{"compound": "NiPt5Cu4Ga2", "space_group": "C2/m", "system": "at 4 GPa", "method": "MACE-MPA-0 (machine-learned potential)", "atomic volume [Å3/atom]": 13.5}
{"compound": "HfCo2Au", "space_group": "P4/mmm", "method": "PET-OMat-S (machine-learned potential)", "atomic volume [Å3/atom]": 14.4}
{"compound": "L12 TaCo3", "space_group": "Pm-3m", "experimental value": "volume = 12.36 Å³/atom (diffraction)", "method": "optPBE-vdW", "atomic volume [Å3/atom]": 12.1}
{"compound": "Cd2SeTe", "space_group": "P3m1", "method": "DFT-LDA", "atomic volume [Å3/atom]": 29.7}
{"compound": "Mo2GeSn", "space_group": "R-3m", "method": "r2SCAN meta-GGA", "atomic volume [Å3/atom]": 22.0}
{"compound": "BeCdSn2SbAs3", "space_group": "Cm", "system": "-3.6% biaxial strain in the (001) plane", "method": "GGA-PBEsol", "atomic volume [Å3/atom]": 25.2}
{"compound": "Ba2CdH6", "space_group": "Fm-3m", "method": "DFT-LDA", "atomic volume [Å3/atom]": 13.9}
{"compound": "K2Au2Se3S", "space_group": "Amm2", "method": "PET-OMat-S (machine-learned potential)", "atomic volume [Å3/atom]": 28.4}